DFT results

* Ru5Ni2 (R-3m): vdW-DF3-opt1 calculated band gap Eg 0.00 eV
* SnGeSe2Te2 (P1): optB86b-vdW photon energy at which the absorption coefficient reaches 10 μm⁻¹ 1.284 eV, reflectance at 589 nm 34.74 %, index of refraction n for 589 nm light 3.093, 589 nm extinction coefficient 1.485, index of refraction n for 193 nm light 1.382, 193 nm extinction coefficient 1.873
* IrAu2Zn5 (I4/mmm), (100) surface, 8.0 Å film: DFT (LDA) (remark: doubtful: it includes the strain energy of another functional's geometry) E_surf 1.97 J m-2
* Ti2Pd2InSb (Fdd2), neutral Pd-on-In antisite, 24-atom cell, from the pure elements: r2SCAN+D3(BJ)-ATM (remark: doubtful: it includes the strain energy of another functional's geometry) E_form 1.89 eV
* Zn2In3MnS8 (R-3m): DFT-PBEsol ΔHf -0.63 eV atom⁻¹
* TiRuP (P31m), Te dopant on a P site (next to 6 Ru and 3 Ti), 1 in 9: DFT-r2SCAN a 6.239 Å, lattice constant c 3.767 Å, average distance from the dopant site to its 9 nearest neighbors 2.636 Å, change in average atomic volume 3.354 %
* Sb4Se3 (R-3m), neutral Sb monovacancy (3-fold site), 28-atom cell, Sb-rich: OFR2 (remark: doubtful: it includes the strain energy of another functional's geometry) E_form 1.75 eV
* iron(II) diphosphate (Fe2P2O7) (P21/c), (010) surface plane, 9.8 Å film: r2SCAN+rVV10 largest on-site spin moment 3.534 μB
* Y2RuF2 (I4/mmm), (100) surface plane, 7.0 Å film: BEEF-vdW (remark: doubtful: it includes the strain energy of another functional's geometry) E_surf 1.10 J m-2
* KInS (Cmcm), (001) surface plane, 6.0 Å film: DFT-PBEsol EA 2.35 eV
* SrYAuSe3, (010) film, about 8 Å thick (on the ordered crystal's own axes), with S for the outermost Se: HISS+SOC calculated smallest valence-to-conduction band gap at the same k-point 3.189 eV
* Ti2CoCu (Fm-3m), Zn substituting for Cu, 1 in 8: AM05 (remark: doubtful: it includes the strain energy of another functional's geometry) substitutional energy -0.08 eV
* FePt12In3 (P4/mmm), neutral Pt monovacancy (site 3 of 5), 32-atom cell: DFT-r2SCAN mean outward displacement of first-shell atoms from the defect site -0.018 Å, maximum change in position of a host atom 0.034 Å
* LaYBC2 (I4mm), (100) surface plane, 11.2 Å film: DFT-r2SCAN (remark: doubtful: the cells may differ in a second way, such as a distortion that only some of them made, so their differences needn't come from the stated change) vacuum work function 3.61 eV
* C54 TiSi2 (Fddd), Sb substituting for Ti, 1 in 12: MACE-MPA-0 (machine-learned potential) substitutional energy 4.54 eV
* Pb3Zn2S2Te3 (Cm), (010) surface plane, 8.2 Å film: DFT-r2SCAN EA 3.76 eV
* theta-Al2Cu (I4/mcm), vanadium dopant on a Cu site, 25% V: DFT-r2SCAN DOS within ~0.4 eV of EF 0.491 states/eV per atom
* Cu3Au-type PdCu3, Mo dopant on a Pd site, 25% Mo: DFT-HSE06 DOS within ~0.4 eV of EF 0.378 states/eV per atom
* Sr2Au4Ga3Ge (C222), Zn dopant on a Ga site (4-fold site), 1 in 9: DFT-PBEsol (remark: doubtful: it relaxed to a cell whose proportions differ from the given one's by over 8%) DOS within ~0.4 eV of EF 0.411 states/eV per atom
* SrNiCu2 (R3m), (11-20) surface plane, 6.2 Å film: DFT-HSE06 DOS within ~0.2 eV of EF 0.430 states/eV per atom
* La2HfZrPt2 (Ibam): DFT-r2SCAN ΔHf -0.92 eV atom⁻¹
* α-phosphorus(V) nitride (C2/c), Ge dopant on a P site (site 1 of 2), 1 in 12: HLE17 net spin magnetic moment per cell 1 μB, largest on-site spin moment 0.260 μB
* Ba2ScIrO6 (Fm-3m), neutral interstitial Ba, 30-atom cell: DFT-PBEsol DOS within ~0.4 eV of EF 0.393 states/eV per atom, spin polarization P close to the Fermi level -14.85 %, net spin magnetic moment per cell 2.612 μB, largest on-site spin moment 0.712 μB
* bismuth thiobromide (BiSBr) (P21/m), sheet, 5 layers: PET-OMat-S+D3(BJ) (machine-learned potential) cleavage energy 0.24 J m-2
* ZrNi2Si2 (I4/mmm): vdW-DF-cx DOS within ~0.2 eV of EF 0.591 states/eV per atom
* Cu2HgSiS4 (I-42m): MGGAC hole effective mass (harmonic mean over directions) 0.665 m_e
* Ca2HFCl2 (P-4m2): PBE0 calculated band gap Eg 6.37 eV
* USb2O6 (C2/m): HISS calculated band gap Eg 3.30 eV
* CaMgTaN3 (P21/m): BEEF-vdW calculated band gap Eg 1.09 eV
* TiMo7 (P4/mmm), neutral Ti-on-Mo antisite (site 4 of 4), 32-atom cell: DFT-r2SCAN mean outward displacement of first-shell atoms from the defect site 0.021 Å, maximum change in position of a host atom 0.030 Å
* CrFeSi (F-43m), (110) surface plane, 9.4 Å film: MS2 vacuum work function 4.55 eV
* KTaN2 (I-42d): r2SCAN+rVV10 calculated largest energy gap near the Fermi level 3.063 eV, calculated ε(lowest unoccupied) − ε(highest occupied) 3.063 eV [experiment: KTaN2 (Pbca): band gap = 2.5 eV (powder, diffuse reflectance)]